Calculated properties

crystal & symmetry & system & method & cell volume per atom [Å^3/atom] & experiment \\
\hline
SbNbO4 & No. 65 & P = 4 GPa & PBEsol & 13 & SbNbO4 (Pna21) at ambient pressure: volume 13.47 Å³/atom (diffraction) \\
Zn2Na2O3 & No. 14 & (100) biaxial strain, ε = -3.6% & CHGNet 0.3.0 (machine-learned potential) & 13 & unstrained Zn2Na2O3 (P21/c): volume 12.91 Å³/atom (diffraction) \\
Ni6MoCr & No. 187 & P = 2.5 GPa & PET-OMat-S (machine-learned potential) & 11 & - \\
AlScBi2O6 & No. 123 & P = 10 GPa & PBEsol & 11 & - \\
ZrSnSr2O6 & No. 123 & - & SevenNet-l3i5 (machine-learned potential) & 14 & - \\
ordered InP0.2As0.8 & No. 82 & -2% uniaxial strain parallel to [100] & GFN1-xTB (tight binding) & 28 & - \\
corundum-type Cr2O3 & - & P = 2.5 GPa & PET-OMat-S (machine-learned potential) & 10 & Cr2O3 (R-3c) at ambient pressure: volume 9.64 Å³/atom (diffraction) \\
Li4GeCO6 & No. 5 & P = 8 GPa & PBEsol & 9 & - \\
hcp Al & No. 194 & (0001) biaxial strain, ε = -1.6% & SevenNet-l3i5 (machine-learned potential) & 16 & unstrained Al (Fm-3m): volume 16.60 Å³/atom (diffraction) \\
MoMnBa2O6 & No. 123 & - & PBEsol & 13 & MoMnBa2O6 (Fm-3m): volume 13.62 Å³/atom (diffraction) \\
SnCoNa2O4 & No. 12 & (001) biaxial strain, ε = +1% & r2SCAN & 11 & - \\
Al5BN3P3 & No. 8 & P = 3 GPa & PBEsol & 13 & - \\
HfTiCN & No. 123 & (001) biaxial strain, ε = -1% & MS2 & 11 & - \\
GaAgSeTe & No. 9 & (001) biaxial strain, ε = +1.2% & MACE-MPA-0 (machine-learned potential) & 29 & - \\
AuLiSb & No. 215 & - & LDA & 21 & - \\
GaBNP & No. 187 & - & PBE+D3 & 16 & - \\
WCoGe & P3112 & - & BLYP & 15 & - \\
ordered Ti0.25Zr0.75O2 & No. 25 & - & SevenNet-0 (machine-learned potential) & 11 & - \\
CuInSe2 & R3m & -0.75% biaxial strain in the (10-10) plane & PBE & 25 & unstrained CuInSe2 (I-42d): volume 24.24 Å³/atom (diffraction) \\
PtZrS4 & No. 10 & - & MACE-MPA-0+D3(BJ) (machine-learned potential) & 20 & - \\
MnCo2Fe3 & No. 65 & - & PET-OMat-S (machine-learned potential) & 11 & - \\
RbF & No. 221 & - & r2SCAN & 19 & RbF (Fm-3m): volume 22.43 Å³/atom (diffraction) \\
Ca2TiSiO6 & Fm-3m & +4.5% biaxial strain in the (001) plane & r2SCAN & 11 & unstrained Ca2TiSiO6 (Fm-3m): volume 10.17 Å³/atom (diffraction) \\
Ni5Ce & No. 191 & under a pressure of 12 GPa, starting symmetry P6/mmm & PBEsol & 12 & Ni5Ce (P6/mmm) at ambient pressure: volume 13.62 Å³/atom (diffraction) \\